{"compound": "Al3B3Ga2P8", "space_group": "No. 187", "method": "rVV10", "remark": "doubtful: it includes the strain energy of another functional's geometry", "formation energy [eV/atom]": 0.19}
{"compound": "PW", "space_group": "No. 194", "method": "PBEsol", "volume [Å³/atom]": 17.4, "experimental value": "PW (Pnma): volume 14.39 Å³/atom (diffraction)"}
{"compound": "Rh6CuNiAl4", "space_group": "I4/mmm", "system": "+2.4% biaxial strain in the (001) plane", "method": "r2SCAN", "calculated band gap [eV]": 0.00}
{"compound": "PbPtSr", "space_group": "No. 187", "method": "r2SCAN", "volume [Å³/atom]": 27.3}
{"compound": "W", "system": "-1.5% uniaxial strain along [110]", "method": "HSEsol", "density of states within about 0.2 eV of the Fermi level [states/eV per atom]": 0.291, "mean Fermi velocity [10⁵ m/s]": 10.16}
{"compound": "VW3Se8", "space_group": "Pmm2", "method": "optPBE-vdW", "volume [Å³/atom]": 21.5}
{"compound": "Al2BaHfO6", "space_group": "No. 123", "method": "HSE06", "calculated band gap [eV]": 3.49}
{"compound": "AgSbTe2", "space_group": "Amm2", "system": "on the lattice of AuSbTe2", "method": "PBEsol", "density of states within about 0.2 eV of the Fermi level [states/eV per atom]": 0.422, "mean Fermi velocity [10⁵ m/s]": 6.891}
{"compound": "Ba2FeO6Pb", "space_group": "No. 225", "system": "at 6 GPa", "method": "HSE06", "remark": "not the ground state", "calculated band gap [eV]": 0.00}
{"compound": "Sn2Cd4Se3Te3", "space_group": "Cm", "method": "GLLB-SC", "hole mass (harmonic mean over directions) [m_e]": 0.586}
{"compound": "Ba3Sc2Cr2As2O5", "space_group": "I4/mmm", "method": "OFR2", "density of states within about 0.4 eV of the Fermi level [states/eV per atom]": 0.277, "largest spin moment on one atom [μB]": 2.990}
{"compound": "MnFe11Pt2Pd2", "space_group": "Amm2", "system": "-0.8% biaxial strain in the (100) plane", "method": "PBEsol", "calculated band gap [eV]": 0.00}
{"compound": "CoPt12Re3", "space_group": "No. 123", "method": "r2SCAN", "calculated band gap [eV]": 0.00}
{"compound": "NbSTe", "space_group": "Cm", "method": "SOGGA", "calculated band gap [eV]": 0.00}
{"compound": "As3Mo2", "space_group": "No. 12", "system": "-1.6% biaxial strain in the (001) plane", "method": "PBEsol", "density of states within about 0.2 eV of the Fermi level [states/eV per atom]": 0.402, "energy relative to the unstrained cell [meV/atom]": 7.978, "mean in-plane stress, positive in tension [GPa]": -4.866}
{"compound": "stannite Cu2S4SiZn", "space_group": "No. 121", "system": "-1.6% biaxial strain in the (110) plane", "method": "PBEsol", "volume [Å³/atom]": 17.3, "experimental value": "unstrained Cu2S4SiZn (Pmn21): volume 18.26 Å³/atom (296 K, diffraction)"}
{"compound": "reidite (ZrSiO4)", "space_group": "I41/a", "system": "-0.75% biaxial strain in the (110) plane", "method": "CAM-B3LYP", "calculated smallest direct gap [eV]": 9.520}
{"compound": "Ba2BiKO5", "space_group": "No. 71", "method": "r2SCAN", "remark": "doubtful", "hole mass (harmonic mean over directions) [m_e]": 1.856}
{"compound": "CdO3Zn2", "space_group": "No. 119", "method": "r2SCAN", "calculated band gap [eV]": 0.54}
{"compound": "O1-NiO2", "system": "-0.8% uniaxial strain along [1-100]", "method": "HSE06+D3", "remark": "doubtful", "mean electron effective mass [m_e]": 0.85}
{"compound": "Ag8Ni", "space_group": "I4/mmm", "system": "+3% biaxial strain in the (001) plane", "method": "MACE-MPA-0 (machine-learned potential)", "energy relative to the unstrained cell [meV/atom]": 5.039, "mean in-plane stress, positive in tension [GPa]": 1.329}
{"compound": "GePb3Sc2", "space_group": "No. 6", "method": "PBEsol", "remark": "doubtful: it relaxed to a cell whose proportions differ from the given one's by over 8%", "formation energy [eV/atom]": -0.32}
{"compound": "Fe3Pd3Pt2", "space_group": "No. 115", "system": "+4.5% biaxial strain in the (001) plane", "method": "EAM (force field)", "volume [Å³/atom]": 13.4}
{"compound": "BaCuZn3", "space_group": "No. 221", "method": "HSE06", "bulk modulus [GPa]": 44}
{"compound": "Zr3TiAs4", "space_group": "P3m1", "system": "at 2.5 GPa", "method": "HSE06", "volume [Å³/atom]": 19.0}
{"compound": "AlGa2P3", "space_group": "No. 8", "method": "GLLB-SC", "remark": "doubtful", "mean electron effective mass [m_e]": 0.30}
{"compound": "C14H4S12", "space_group": "P-1", "method": "r2SCAN+D3(BJ)", "remark": "doubtful", "hole mass (harmonic mean over directions) [m_e]": 1.478}
{"compound": "CClN", "space_group": "No. 107", "system": "at 3 GPa", "method": "rVV10", "volume [Å³/atom]": 18.3, "experimental value": "CClN (Pmmn) at ambient pressure: volume 21.63 Å³/atom (diffraction)"}
{"compound": "In3Rh4Sc", "space_group": "No. 47", "method": "r2SCAN", "lattice constant a [Å]": 3.356, "lattice constant b [Å]": 4.426, "lattice constant c [Å]": 8.874, "density [g/cm³]": 10.09, "mean distance to the nearest neighbour [Å]": 2.769, "shortest distance from Rh to its first shell of neighbours [Å]": 2.765}
{"compound": "ordered Mg0.5Cd0.5S", "space_group": "No. 156", "method": "MS1", "volume [Å³/atom]": 24.3}
{"compound": "Al2Cl2SSe", "space_group": "No. 6", "system": "+2.4% uniaxial strain along [010], other dimensions held", "method": "GW (G0W0 from HSE06)", "calculated smallest direct gap [eV]": 5.905, "median energy of the optical transitions [eV]": 10.10}
{"compound": "MnIrCoPb", "space_group": "F-43m", "method": "HSE12s", "calculated band gap [eV]": 0.00}